Simulation summary

PET-MAD-S 1.6 (machine-learned potential) gives cubic HfNF (space group F4̄3m, cubic) a longitudinal wave velocity of the polycrystalline aggregate of 5.631 km/s, a polycrystalline transverse sound velocity of 2.693 km/s and a Debye temperature from elastic wave velocities of 401.9 K. PBEsol predicts that cubic V₂MnSi (space group Fm3̄m, cubic) has a ΔEf of -0.28 eV atom⁻¹. PBE predicts that cubic VSi₃ (space group Pm3̄n, cubic) (remark: doubtful: it includes the strain energy of another functional's geometry) has a ΔEf of 0.04 eV atom⁻¹. PBEsol predicts that Ruddlesden-Popper Sr2TiO4 (space group I4/mmm) (at 5 GPa) has an a of 3.833 Å, a cell length c of 12.38 Å, a mass density of 5.241 g/cm^3, an average nearest-neighbor distance ⟨dNN⟩ of 2.075 Å, a shortest O–neighbor distance in the first coordination shell of 1.916 Å and a maximum first-shell bond length around oxygen of 1.975 Å. In experiments on Sr2TiO4 (I4/mmm) at ambient pressure, the density is 4.7 g/cm³. In experiments on Sr2TiO4 (K2MgF4 type, I4/mmm) at ambient pressure, a = 3.884, c = 12.6 Å. PBE+SOC predicts that rhombohedral HgBiO₂ (space group R3̄m, rhombohedral) has a density of states within about 0.2 eV of the Fermi energy of 0.563 states/eV per atom and an average vF of 3.311 10⁵ m/s. LDA (VWN) gives hexagonal MoSeTe (space group P6̄m2, hexagonal) (+2.25% axial strain in the [11̄00] direction) a calculated smallest valence-to-conduction band gap at the same k-point of 0.617 eV. rev-vdW-DF2 predicts that trigonal Sc₂Ge₂Te₅ (space group P3̄m1, trigonal) (biaxially strained by +1% in the (0001) plane) has a calculated smallest valence-to-conduction band gap at the same k-point of 0.764 eV. GW (G0W0@PBE) predicts that omeiite (OsAs₂) (biaxially strained by +0.5% in the (010) plane) has a calculated smallest valence-to-conduction band gap at the same k-point of 1.235 eV. r2SCAN predicts that MnAuNiGe (space group F-43m) has a density of states within about 0.2 eV of the Fermi energy of 0.502 states/eV per atom, an average vF of 5.343 10⁵ m/s, a spin polarization P close to the Fermi level of -17.00 % and a largest local spin magnetic moment μ_spin of 3.880 Bohr magnetons. PBEsol predicts that monoclinic Ni₄SiPd₃ (space group Pm, monoclinic) (constrained to the Ni₄SiGe₃ lattice) has a net magnetization of 0.13 μB/atom. PBE+rVV10L predicts that a two-dimensional (2D) nanosheet of SnSSe has a calculated bandgap of 0.93 eV. revPBE predicts that cubic TiN (space group Fm3̄m, cubic) (constrained to the HfN lattice) has a calculated bandgap of 0.00 eV. When unstrained TiN (rock-salt (B1), Fm-3m) is measured, the band gap is 0 eV (a metal, no gap). rev-vdW-DF2 predicts that monoclinic SnGe₃Se₂Te₂ (space group Pm, monoclinic) has an a of 4.496 Å, a b lattice parameter of 4.125 Å, a cell length c of 11.54 Å, a mass density of 5.819 g/cm^3, an average nearest-neighbor distance ⟨dNN⟩ of 2.711 Å and a conventional-cell β of 90.76 °. r2SCAN gives hexagonal Hf₃Al₃C₅ (space group P6₃/mmc, hexagonal) (biaxially strained by -0.5% in the (0001) plane) a density of states within about 0.4 eV of the Fermi energy of 0.075 states/eV per atom. PET-OMAD-S (machine-learned potential) gives cubic HgF₂ (space group Fm3̄m, cubic) (constrained to the CdF₂ lattice) a longitudinal wave velocity of the polycrystalline aggregate of 4.286 km/s, a polycrystalline transverse sound velocity of 1.330 km/s and a Debye temperature from elastic wave velocities of 191.6 K. RPBE predicts that sphalerite ZnSe (-2% axial strain in the [111] direction) has a strain energy Es of 2.652 meV atom⁻¹ and an applied uniaxial stress (σ > 0 for tension) of -1.769 GPa. r2SCAN predicts that hexagonal HfMoN₂ (space group P6̄m2, hexagonal) (biaxially strained by -4.5% in the (0001) plane) has a calculated bandgap of 0.00 eV. PBEsol gives tetragonal HfSnGe₂O₈ (space group I4̄, tetragonal) (+0.8% axial strain in the [001] direction) (remark: doubtful) a hole eff. mass (directional harmonic avg.) of 1.147 m_0. PBE predicts that cubic Ca₂RuH₆ (space group Fm3̄m, cubic) has a bulk modulus of 57 GPa. r2SCAN gives orthorhombic Ta₂O₅ (space group Cmmm, orthorhombic) (biaxially strained by +0.5% in the (100) plane) a maximum first-shell bond length around oxygen of 2.218 Å and an out-of-plane strain normal to (100) of -0.346 %. PBE+D3(BJ) gives hexagonal MoReS₂Se₂ (space group P6̄m2, hexagonal) (biaxially strained by +0.8% in the (0001) plane) a volume of 18.2 Å³ per atom. PET-OMat-S (machine-learned potential) gives monoclinic Ga₃Al₃As₂Sb₄ (space group Cm, monoclinic) (biaxially strained by -1.6% in the (100) plane) a strain energy Es of 4.803 meV atom⁻¹ and a mean in-plane stress (negative in compression) of -1.780 GPa. r2SCAN+D3(BJ) gives a two-dimensional (2D) nanosheet of Bi₂Te₂Se (isotropic in-plane strain of +1.6%) an average electron effective mass of 0.11 m_0. LDA predicts that cubic perovskite CsCdF3 (space group Pm-3m) (+1% biaxial strain in the (111) plane) (remark: doubtful) has a hole eff. mass (directional harmonic avg.) of 1.012 m_0. SevenNet-l3i5 (machine-learned potential) gives monoclinic Zr₂PtNiSi₄ (space group Pm, monoclinic) a wavenumber of the lowest-lying optical phonon at the Brillouin zone centre (negative if imaginary) of 97.17 1/cm. PBE predicts that hexagonal RbScO₂ (space group P6₃/mmc, hexagonal) (biaxially strained by -4.5% in the (0001) plane) has an a of 3.137 Å, a cell length c of 13.08 Å, a mass density of 4.838 g/cm^3, an average nearest-neighbor distance ⟨dNN⟩ of 2.301 Å, a shortest O–neighbor distance in the first coordination shell of 2.133 Å and a maximum first-shell bond length around oxygen of 2.133 Å. As measured, unstrained RbScO2 (P63/mmc) has a = 3.251, c = 12.786 Å (diffraction). PET-OMat-S (machine-learned potential) gives a two-dimensional (2D) nanosheet of Cr₃CoS₄Br₄ (+1.2% uniaxial strain along the shortest lattice vector) a strain energy Es of 1.143 meV atom⁻¹ and a 2D uniaxial stress σ (positive in tension) of 1.081 N/m. r2SCAN+rVV10 predicts that NbSi5C6 (space group P3m1) has a density of states within about 0.4 eV of the Fermi energy of 0.182 states/eV per atom. revPBE predicts that rutile SnO₂ (biaxially strained by +2% in the (001) plane) has a calculated bandgap of 0.90 eV. Experimentally, SnO2 (P42/mnm) has a band gap of 3.5 eV (n-type electrode). SevenNet-0 (machine-learned potential) gives cubic Pb₂HfZrO₆ (space group Fm3̄m, cubic) a ΔEf of -2.50 eV atom⁻¹. PBEsol predicts that trigonal Zn₃S₂Se (space group P3m1, trigonal) (biaxially strained by +3% in the (0001) plane) has a hole eff. mass (directional harmonic avg.) of 0.363 m_0, a strain energy Es of 15.13 meV atom⁻¹ and a mean in-plane stress (negative in compression) of 4.101 GPa. SevenNet-l3i5 (machine-learned potential) gives monoclinic Ge₃Si₇ (space group Cm, monoclinic) (-2.4% axial strain in the [010] direction) a strain energy Es of 4.536 meV atom⁻¹ and an applied uniaxial stress (σ > 0 for tension) of -2.801 GPa.